Computed values

crystal & space group & system & theory & remark & static dielectric constant κ & experiment \\
\hline
CuAgB2S2Se2 & C2 & -0.8% biaxial strain in the (010) plane & DFT (r2SCAN) & - & 9.8 & - \\
Li3PTeSe3 & Cm & +1.5% biaxial strain in the (100) plane & DFT-PBEsol & - & 10.3 & - \\
AcK2LaO4 & P2/m, monoclinic & - & DFT (r2SCAN) & - & 18.0 & - \\
In2N4SiZn & I-42m, tetragonal & - & DFT (r2SCAN) & - & 11.4 & - \\
Br3IPt2 & P1, triclinic & -3% biaxial strain in (001), no Poisson relaxation & DFT-PBEsol & doubtful & 11.4 & - \\
Ba2BrH3 & P-3m1, trigonal & - & DFT (r2SCAN) & - & 10.5 & - \\
CdI4Li2 & Cmmm, orthorhombic & - & r2SCAN+D3(BJ) & - & 12.8 & - \\
BeTe4Zn3 & P-43m, cubic & biaxial ε∥ = +3%, (001) plane & DFT-PBEsol & - & 11.2 & - \\
4H-SZn & P6_3mc, hexagonal & uniaxial strain ∥ [11-20]: -1% & DFT-PBEsol & - & 8.9 & unstrained SZn (cubic, F-43m): static permittivity = 8.37 (single crystal, 298 K) \\
Mg3Zn2Te5 & I-4m2 & +0.75% uniaxial strain along [001] & DFT (r2SCAN) & - & 8.6 & - \\
Li2NaInCl6 & R3 & on the lattice of Li2AgInCl6 & DFT (r2SCAN) & - & 8.3 & - \\
Al2Cu2S3Te & C2, monoclinic & +2.25% biaxial strain in (100), no Poisson relaxation & DFT-PBEsol & doubtful & 10.2 & - \\
S2SeTeZn4 & Pm, monoclinic & uniaxial strain ∥ [100]: -1.6% & DFT-PBEsol & doubtful & 10.0 & - \\
C4CuGaN2P2 & Cmm2, orthorhombic & - & r2SCAN+D3(BJ)-ATM & doubtful: it relaxed to a cell whose proportions differ from the given one's by over 8% & 3.9 & - \\
F6PtZn & R-3, rhombohedral & lattice fixed to that of PtHgF6 & DFT (r2SCAN) & - & 6.2 & - \\
CaO8S2Sr & R-3, rhombohedral & - & DFT (r2SCAN) & - & 9.0 & - \\
HfO6Zr2 & Cm, monoclinic & - & r2SCAN+D3(BJ) & - & 21.3 & - \\
tetragonal scheelite BiVO4 & I41/a & - & r2SCAN+D3(BJ) & - & 61.3 & BiVO4 (C2/c): static permittivity = 68 (polycrystal, microwave measurement at 5 GHz) \\
GaLiMgO3 & Imm2, orthorhombic & - & DFT-PBEsol & - & 14.8 & - \\
wolframite-type NbO4Sc & - & uniaxial strain ∥ [001]: -1% & DFT (r2SCAN) & - & 24.4 & - \\
Ba2Bi2O2S3 & C2/m, monoclinic & biaxial ε∥ = -0.75%, (100) plane & DFT-PBEsol & - & 37.2 & - \\
BrF6K & R-3, rhombohedral & lattice fixed to that of KClF6 & DFT-PBEsol & - & 8.5 & - \\
GaInSSe2 & Cc, monoclinic & biaxial ε∥ = -0.5%, (010) plane & DFT (r2SCAN) & - & 10.8 & - \\
wurtzite BeO & P6_3mc, hexagonal & +6.75% [1-100]/[11-20] shear strain & r2SCAN+D3(BJ)-ATM & - & 6.9 & unstrained BeO (P63mc): static permittivity = 6.7 (at 10 GHz) \\
YAsS2 & Cm & - & DFT (r2SCAN) & doubtful & 11.2 & - \\
H2RbSi & C2, monoclinic & biaxial ε∥ = +2%, (100) plane & DFT (r2SCAN) & - & 5.6 & - \\
AlLi2Se4Tl & I-4, tetragonal & biaxial ε∥ = -2%, (001) plane & DFT-PBEsol & - & 10.6 & - \\
AsO3Sc & R3m, rhombohedral & - & r2SCAN+D3(BJ)-ATM & - & 9.2 & - \\
AlGa2N4Y & I-4, tetragonal & - & DFT-PBEsol & - & 11.7 & - \\
CsK2BiO4 & I-42m & at 5 GPa & DFT-PBEsol & - & 9.2 & - \\
N10NbTa5 & Amm2, orthorhombic & - & DFT-PBEsol & doubtful & 47.1 & - \\
CdGeO4SnZn & Pm, monoclinic & - & DFT-PBEsol & doubtful & 22.4 & - \\